Calculated properties

Formula & Symmetry & System & Theory & Remark & Result & lab value \\
\hline
Cu8W & I4/mmm, no. 139 & - & hybrid DFT (HSE06) & - & theoretical E_gap 0.00 eV & - \\
Bi2MgO6 & C2/m, no. 12 & - & DFT-PBEsol & - & volume 12.0 Å³/atom & - \\
Sc4GaC2Bi & P-6m2 & - & r²SCAN+rVV10 & - & density of states N(E) averaged over approximately EF ± 0.2 eV 0.271 states/eV per atom & - \\
ordered Cd0.75Zn0.25S0.75Te0.25 & P3m1, no. 156 & -2% strain applied along the [11-20] axis & DFT-PBEsol & - & volume 25.3 Å³/atom & - \\
Co8CrW2Ti & P3m1, no. 156 & - & DFT (r2SCAN) & - & density ρ 10.63 g/cc; mean nearest-neighbor separation 2.446 Å; lattice parameter a 4.713 Å; c-axis length 7.623 Å; average nearest-neighbor distance at the 16-coordinate Cr site 2.778 Å & - \\
SiSn & P63/mmc & - & SCAN & doubtful: it includes the strain energy of another functional's geometry & total energy with respect to the P3m1 structure 349.8 meV atom⁻¹ & - \\
V3B4 & Immm, no. 71 & +1.5% strain applied along the [001] axis & MACE-MPA-0 (machine-learned potential) & - & volume 8.7 Å³/atom & unstrained V3B4 (Immm): volume 8.52 Å³/atom (diffraction) \\
BiCoZr3 & P2_1/m, no. 11 & - & DFT (r2SCAN) & - & formation energy from the elements -0.35 eV per atom & - \\
KLaO2 & P63/mmc & - & hybrid DFT (HSE06) & - & theoretical E_gap 5.27 eV & - \\
Cu4Zn2Ni & R3m, no. 160 & - & SevenNet-0 (machine-learned potential) & - & volume 12.3 Å³/atom & - \\
MnFeCoNi5 & P4/mmm & - & PET-OMat-S (machine-learned potential) & - & formation energy from the elements -0.09 eV per atom & - \\
Cu2PbGeS2Se2 & C2 & - & TASK & - & harmonic mean of the directional hole effective masses 0.788 mₑ & - \\
ordered Ge0.25Sn0.75O2 & P2/m, no. 10 & - & PBE0@PBE & - & theoretical E_gap 3.41 eV & - \\
WNiO4 & P2/c, no. 13 & +1.5% strain applied along the [010] axis & PET-OMat-S (machine-learned potential) & - & volume 11.3 Å³/atom & unstrained WNiO4 (P2/c): volume 10.65 Å³/atom (diffraction) \\
CsCl-type AlRu & - & - & MS2 & - & volume 13.3 Å³/atom & volume 13.39 Å³/atom (diffraction) \\
C4H5N2O3P & P2_1/c, no. 14 & pressure: 2 GPa & rVV10 & - & volume 9.3 Å³/atom & C4H5N2O3P (P21/c) at ambient pressure: volume 10.90 Å³/atom (293 K, diffraction) \\
ordered Cs0.5K0.5CaSb & P4mm, no. 99 & - & MVS & - & electron effective mass m* 0.68 mₑ & - \\
Mo2NbZrS8 & P-6m2, no. 187 & - & DFT (LDA) & - & density of states N(E) averaged over approximately EF ± 0.4 eV 0.319 states/eV per atom & - \\
PtSrP6 & C2/m, no. 12 & - & vdW-DF & - & ΘD (elastic) 285.9 K & - \\
LiBSe2 & I-42d & - & DFT-PBEsol & - & volume 17.5 Å³/atom & - \\
MgCo2BiO6 & R3 & - & PBEsol+DMFT & - & maximum dynamically screened moment of a d shell in the paramagnetic state 0.464 Bohr magnetons; maximum equal-time d-shell moment 1.393 Bohr magnetons; m*/m_band 1.446 & - \\
C6H16I2N2Pd & C2/c, no. 15 & - & r²SCAN+rVV10 & - & lattice parameter a 7.849 Å; unit-cell parameter b 14.73 Å; c-axis length 10.39 Å; density ρ 2.753 g/cc; mean nearest-neighbor separation 1.271 Å; lattice parameter β (conventional cell) 106.9 deg & a = 7.927, b = 14.691, c = 10.531 Å (single crystal, 100 K, single-crystal X-ray diffraction, on the paper's own axes) \\
CsHI2 & I4/mcm, no. 140 & - & DFT-PBEsol & - & volume 40.6 Å³/atom & - \\
Sb2S3 & - & 2D form, uniaxially strained by +0.8% along a shortest lattice vector & DFT (LDA) & - & conduction band minimum below the vacuum level 4.48 eV & - \\